When Ba₄SrAu₂S₇O (Cm) is calculated with HSE (remark: without LO-TO splitting), the ω_max(Γ) is 496 cm⁻¹.
We ran GGA-PBEsol on Cd₅SSe₄ (I-4m2) (remark: doubtful) and found that its static dielectric constant is 11.3.
When Sn₂PbGeSe₂Te₂ (Pm) is calculated with optB86b-vdW, the harmonic average of the effective mass of holes over crystal directions is 0.256 mₑ.
When CsBrF₂ (Pnnm) (at 6 gigapascals) is calculated with r2SCAN+D4, the volume per atom is 20.5 Å³/atom.
We ran r²SCAN on BeMgCd₂Te₄ (P-42m) (biaxially strained by -1.6% in the (001) plane) and found that its strain energy is 2.657 meV/atom and its mean in-plane stress (negative in compression) is -0.863 GPa.
When MgCu₂Ga (P4/mmm) (+2.4% shear, axes [100] and [001]) is calculated with HSE, the density of electronic states g(E) within roughly 0.2 eV on either side of the Fermi level is 0.233 states/eV per atom, the average electron speed at the Fermi level is 11.79 10⁵ m/s, the strain energy is 1.452 meV/atom and the σ_shear is 1.470 GPa.
We ran HSE on TaMo₇ (I4/mmm) and found that its calculated VBM–CBM gap is 0.00 eV.
We ran optB88-vdW on Ag₂TiSeTe₂ (Cmc2₁) and found that its calculated VBM–CBM gap is 0.22 eV.
We ran WC on barium metavanadate (C222) and found that its calculated VBM–CBM gap is 2.89 eV.
We ran DFT-LDA on FeIn (Pm-3m) and found that its net magnetic moment μ is 0.82 μB/atom.
We ran r2SCAN+D3(BJ)-ATM on Mg₂WO₅ (Cmcm) and found that its electron effective mass is 1.33 mₑ.
We ran r²SCAN on AuBiOS (Cmme) (remark: without LO-TO splitting) and found that its ω_max(Γ) is 430 cm⁻¹.
We ran GGA-PBEsol on potassium hydrogen sulfide (P2₁/m) (biaxially strained by +1.2% in the (001) plane) (remark: without LO-TO splitting) and found that its ω_max(Γ) is 2554 cm⁻¹.
We ran HSE on Cs₄AuHCl₂ (P2/m) and found that its calculated VBM–CBM gap is 3.26 eV.
We ran GGA-PBEsol on Pt₄TiGa₃Ge₄ (P-43m) and found that its E_form is -0.56 eV/atom.
When Ca₂Pd₃As (R-3m) is calculated with SevenNet-l3i5 (machine-learned potential) (remark: without LO-TO splitting), the ω_max(Γ) is 228 cm⁻¹.
We ran GGA-PBEsol on AgCuAlGaTe4 (I-4) and found that its polycrystalline transverse sound velocity is 1.910 km s⁻¹ and its Debye temperature from elastic wave velocities is 209.2 K.
When B11 TiAg (P4/nmm) is calculated with optB88-vdW (remark: without LO-TO splitting), the ω_max(Γ) is 293 cm⁻¹.
We ran r²SCAN on hafnia (Pmn2₁) and found that its static dielectric constant is 20.5. Experiment gives HfO2 (phase not stated) a static permittivity of 25 (298 K).
When In3Ga3As2P4 (Pmm2) is calculated with GGA-PBEsol, the isotropic aggregate VP is 4.969 km s⁻¹, the polycrystalline transverse sound velocity is 2.779 km s⁻¹ and the Debye temperature from elastic wave velocities is 321.4 K.
When AlGa₃S₂Se₄ (Cm) is calculated with DD-r2SCANH+SOC, the calculated lowest direct bandgap is 3.455 eV.
When MgZr₂Ga (P4/mmm) is calculated with GGA-PBEsol, the volume per atom is 19.4 Å³/atom.
When WCu₄ (I4/m) is calculated with HISS, the volume per atom is 12.5 Å³/atom.
We ran TPSS on MgCd2ZnS3O (Pm) (remark: doubtful: it includes the strain energy of another functional's geometry) and found that its E_form is -0.99 eV/atom.
We ran PBEsol+D3 on Ca₂HgCuP₂ (P-6m2) and found that its volume per atom is 19.6 Å³/atom.
When CaGeN (P4/nmm) (uniaxial strain ∥ [001]: +3%) is calculated with GGA-PBEsol, the volume per atom is 15.9 Å³/atom.
We ran GGA-PBEsol on silver orthophosphate (P-3m1) and found that its volume per atom is 13.5 Å³/atom. In experiments on Ag3PO4 (P-43n), the volume is 13.68 Å³/atom (diffraction).
When CdCrF₆ (R-3) is calculated with r²SCAN, the largest on-site spin moment is 1.726 μB.
When In₃B₂As₅ (R3m) is calculated with GGA-PBEsol, the Voigt–Reuss–Hill shear modulus is 32.11 GPa, the Hill Young's modulus EH is 83.38 GPa, the C11 is 102.2 GPa, the C12 is 44.03 GPa, the C13 is 42.55 GPa and the C33 is 172.8 GPa.
We ran GGA-PBEsol on Ca₃Hg₂Ga (P4/mmm) and found that its bulk modulus K is 42 GPa.
We ran GGA-PBEsol on MgSn₂Zn₂O₅ (R3m) and found that its E_form is -1.43 eV/atom.
When SiC₂N₄ (Pn-3m) (at 4 gigapascals) is calculated with r²SCAN, the lowest optical-branch frequency at the BZ center (negative for an imaginary mode) is -161.3 cm⁻¹, the mean high-frequency relative permittivity is 2.485, the long-wavelength index of refraction (isotropic average) is 1.577 and the birefringence (ne − no) is 0.000.